First-principles data

Q: What does HSE06 give for Rb₂ZrF₄Cl₂ in C2/m (on the lattice of Rb2TiF4Cl2)?
A: The calculated lowest direct bandgap is 6.761 eV.

Task: estimate the rVV10 result for WSTe in P3m1.
Answer: cell volume per atom 22.3 Å^3/atom

Q: What does PET-OMAD-S (machine-learned potential) give for Zr₃Ti₃Al₂Si in P6̄2m?
A: The lowest zone-center optical phonon frequency (negative if imaginary) is 136.3 1/cm.

Task: estimate the r2SCAN result for AgCu in Pm3̄m.
Answer: density of electronic states g(E) within roughly 0.2 eV on either side of the Fermi level 0.298 states/eV per atom

Task: estimate the PBEsol result for Sc2InAlN4 in Pm.
Answer: low-frequency dielectric constant 13.0

Q: What does AM05+SOC give for LaFe₂Si₂ in I4/mmm?
A: The density of electronic states g(E) within roughly 0.2 eV on either side of the Fermi level is 0.662 states/eV per atom.

Q: What does HSE06 give for VAu₅ in Amm2 (remark: doubtful)?
A: The cell volume per atom is 17.5 Å^3/atom.

Task: estimate the PET-MAD-S 1.6 (machine-learned potential) result for Ca₂HfZrSbP₃ in Pm (at 2 GPa).
Answer: lowest zone-center optical phonon frequency (negative if imaginary) 71.35 1/cm

Task: estimate the PBEsol result for BaNiZn in P6₃/mmc.
Answer: room-temperature resistivity 22.2 μΩ-cm

Task: estimate the RPA@r2SCAN result for B₂PN in R3m.
Answer: E_form -0.33 eV per atom

Task: estimate the PBEsol result for Al₄PAs₂Sb in R3m (+3% uniaxial strain along [0001]).
Answer: lowest zone-center optical phonon frequency (negative if imaginary) 48.73 1/cm, mean phonon thermal conductivity κph at a temperature of 300 K 24.56 W/mK, κL (⊥ c, 300 K) 29.43 W/mK and Tr(κL)/3 at room temperature with zero isotopic mass variance 24.74 W/mK

Task: estimate the HSE06 result for TaCoIr2 in I-4m2.
Answer: cell volume per atom 13.9 Å^3/atom

Task: estimate the PBEsol result for CsNaCdSe₂ in I4̄m2.
Answer: lowest zone-center optical phonon frequency (negative if imaginary) 42.53 1/cm

Q: What does r2SCAN+D3(BJ)-ATM give for Ba₂La₂O₂Se₃ in C2/m (remark: doubtful)?
A: The hole eff. mass (directional harmonic avg.) is 0.710 m_e.

Q: What does MS-B86bl give for Hf₂GaC in R3̄m?
A: The density of electronic states g(E) within roughly 0.2 eV on either side of the Fermi level is 0.272 states/eV per atom and the average Fermi velocity is 6.569 10⁵ m/s.

Q: What does r2SCAN give for Sc₂Se₂Te in Immm?
A: The lattice parameter a is 3.984 Å, the unit-cell parameter b is 5.376 Å, the length of lattice vector c is 12.67 Å, the ρ_calc is 4.595 g/cm3, the mean nearest-neighbour (NN) spacing is 2.742 Å and the shortest center-to-vertex distance in the Se coordination polyhedron is 2.699 Å.

Task: estimate the PBEsol result for Mg3ZnO4 in Pm-3m (+2% biaxial strain in the (001) plane, other dimensions held).
Answer: calculated band gap 1.93 eV

Task: estimate the LDA result for Sr₂IrZn in R3m.
Answer: E_form -0.24 eV per atom

Task: estimate the PET-MAD-S 1.6 (machine-learned potential) result for LiMg₃La₂Pd₄ in C222.
Answer: GH 20.83 GPa, polycrystalline Young's modulus (Hill) 56.79 GPa, maximum zone-centre phonon frequency ω_max of the modelled cell 366.4 1/cm, excess enthalpy over a mechanical mixture of I4/mmm Mg₂LaPd₂ and I4/mmm Li₂LaPd₂ -4.068 meV/atom, Hill-averaged Poisson ratio 0.363 and longitudinal sound velocity vl (polycrystalline) 3.946 km s⁻¹

Q: What does PBEsol+SOC give for VH4O2BrCl in Cm (remark: not the ground state)?
A: The calculated band gap is 0.77 eV.

Task: estimate the HSE06+D3 result for HgAlSBr in P3m1 (on the lattice of HgAlSCl).
Answer: calculated band gap 1.93 eV

Task: estimate the r2SCAN result for Ag₂AlBTeSe₃ in P1.
Answer: cell volume per atom 23.1 Å^3/atom

Q: What does r2SCAN+rVV10 give for Co₉Ni₂Ir in P6̄2m?
A: The E_form is -0.02 eV per atom.

Q: What does HSE06+BSE give for GaAl₂N₃ in P6₃mc (+0.5% biaxial strain in the (0001) plane)?
A: The refractive index at 589 nm including excitonic effects is 2.273.
Measurements on GaAl2N3 (alloy, P63mc) find a refractive index of 2.211 (film, along c, prism coupling at 632.8 nm).